DFT results

According to GGA-PBEsol, HfSi3O8 [Immm] has a mean atomic volume of 9 Å³ per atom.
At the GGA-PBEsol level, MnW₂Si [#225] (remark: not the ground state) shows a mean atomic volume of 14 Å³ per atom.
At the r²SCAN level, Cs₂SnBr₃I₃ [#160] ((112̄0)-plane biaxial strain: -2%) shows a mean atomic volume of 41 Å³ per atom.
At the Stillinger-Weber (force field) level, Hg₃SSeTe [#156] ((0001)-plane biaxial strain: -0.8%) shows a mean atomic volume of 28 Å³ per atom.
According to PBE+U, Mn₃VO₄F₃ [#146] has a mean atomic volume of 21 Å³ per atom.
According to PBE+D3(BJ), As₂Se₃ (arsenic(III) selenide) [#12] ((100)-plane biaxial strain: +1%) has a mean atomic volume of 23 Å³ per atom. In experiments on unstrained As2Se3 (C2/m), the volume is 23.13 Å³/atom (diffraction).
According to GGA-PBE, ScZn₃B [#221] has a mean atomic volume of 15 Å³ per atom.
At the GGA-PBEsol level, ZrNb2CN2 [Immm] shows a mean atomic volume of 11 Å³ per atom.
According to GGA-PBEsol, ferroelectric orthorhombic zirconium oxide ((001)-plane biaxial strain: -0.5%) has a mean atomic volume of 11 Å³ per atom. Measurements on unstrained ZrO2 (Pca21) find a volume of 11.28 Å³/atom (diffraction).
According to MACE-MPA-0 (machine-learned potential), BiSbTe₃ [#62] (remark: doubtful: it relaxed to a cell whose proportions differ from the given one's by over 8%) has a mean atomic volume of 38 Å³ per atom.
According to r²SCAN, AuGaS₂ [#164] has a mean atomic volume of 18 Å³ per atom.
At the GGA-PBE level, BiSmCuO4 [I4mm] shows a mean atomic volume of 14 Å³ per atom.
According to r²SCAN+rVV10, ReNCl₄ (rhenium nitride tetrachloride) [#79] (+1.6% axial strain in the [001] direction) has a mean atomic volume of 23 Å³ per atom.
According to GGA-PBEsol, InGaSb₂ [#156] (-2.4% axial strain in the [112̄0] direction) has a mean atomic volume of 31 Å³ per atom.
At the PET-OMat-S (machine-learned potential) level, Co4NiSi10 [C2/m] (-1.2% uniaxial strain along [010]) shows a mean atomic volume of 13 Å³ per atom.
According to GGA-PBE, Sn₂GeSi [#115] (-1% axial strain in the [110] direction) has a mean atomic volume of 29 Å³ per atom.
According to PET-OMat-S (machine-learned potential), orthorhombic perovskite rubidium niobate has a mean atomic volume of 15 Å³ per atom. As measured, it has a volume of 13.63 Å³/atom (300 K, diffraction).
At the GFN1-xTB (tight binding) level, Ge5C [I-4m2] shows a mean atomic volume of 20 Å³ per atom.
At the MACE-MPA-0 (machine-learned potential) level, B2 ZrRu (pressure: 6 GPa) shows a mean atomic volume of 17 Å³ per atom. As measured, ZrRu (Pm-3m) at ambient pressure has a volume of 17.16 Å³/atom (diffraction).
According to PET-OMAD-S (machine-learned potential), InGaN₂ [#115] (+2% axial strain in the [110] direction) has a mean atomic volume of 13 Å³ per atom.
At the GGA-PBE level, InBN₂ [#59] shows a mean atomic volume of 12 Å³ per atom.
At the GGA-PBEsol level, Cr3Si-type Nb₃Rh shows a mean atomic volume of 17 Å³ per atom. Measurements on it find a volume of 16.73 Å³/atom (diffraction).
According to GGA-PBEsol, PbSn₄Se₅ [#139] ((001)-plane biaxial strain: +1.6%) has a mean atomic volume of 27 Å³ per atom.
At the GGA-PBEsol level, K₃LiCr₂O₈ [#164] shows a mean atomic volume of 15 Å³ per atom.